When Mg2GeO4 (Fd-3m) at ambient pressure is measured, the highest zone-centre phonon is 777 cm⁻¹ (powder, Raman). Mg$_2$GeO$_4$ in No. 36 (P = 5 GPa) was studied in PBEsol (remark: without LO-TO splitting), where its highest phonon wavenumber at q = 0 (without LO–TO splitting) equals 756 cm-1.
LaAuGe$_2$ in No. 166 was studied in PBEsol (remark: without LO-TO splitting), where its highest phonon wavenumber at q = 0 (without LO–TO splitting) equals 187 cm-1.
Ta$_4$NbW in No. 12 (under biaxial strain of +0.8% in the (010) plane) was studied in r2SCAN (remark: without LO-TO splitting), where its highest phonon wavenumber at q = 0 (without LO–TO splitting) equals 206 cm-1.
Within PBEsol, CaCdSn$_2$P$_4$ in No. 82 (remark: without LO-TO splitting) is found to have a highest phonon wavenumber at q = 0 (without LO–TO splitting) of 342 cm-1.
Within PET-MAD-S 1.6 (machine-learned potential), CaZrP in No. 129 (remark: without LO-TO splitting) is found to have a highest phonon wavenumber at q = 0 (without LO–TO splitting) of 280 cm-1.
Within PBEsol, ScGaAlN$_3$ in No. 107 (remark: without LO-TO splitting) is found to have a highest phonon wavenumber at q = 0 (without LO–TO splitting) of 711 cm-1.
SrSnSSe in No. 123 (keeping the SrPbSSe lattice) was studied in PET-OMat-S (machine-learned potential) (remark: without LO-TO splitting), where its highest phonon wavenumber at q = 0 (without LO–TO splitting) equals 183 cm-1.
YScCS in No. 187 was studied in HSE06 (remark: without LO-TO splitting), where its highest phonon wavenumber at q = 0 (without LO–TO splitting) equals 599 cm-1.
B2 RhAl in No. 221 (under biaxial strain of +1% in the (111) plane) was studied in PBEsol (remark: without LO-TO splitting), where its highest phonon wavenumber at q = 0 (without LO–TO splitting) equals 297 cm-1.
Within HSE06, NbRhCo2 in P4/mmm (remark: without LO-TO splitting) is found to have a highest phonon wavenumber at q = 0 (without LO–TO splitting) of 280 cm-1.
CaMg$_2$PdPt in No. 63 was studied in PET-MAD-S 1.6 (machine-learned potential) (remark: without LO-TO splitting), where its highest phonon wavenumber at q = 0 (without LO–TO splitting) equals 337 cm-1.
Within GAM, PdSi2 in Fm-3m (on the lattice of NiSi2) (remark: without LO-TO splitting) is found to have a highest phonon wavenumber at q = 0 (without LO–TO splitting) of 425 cm-1.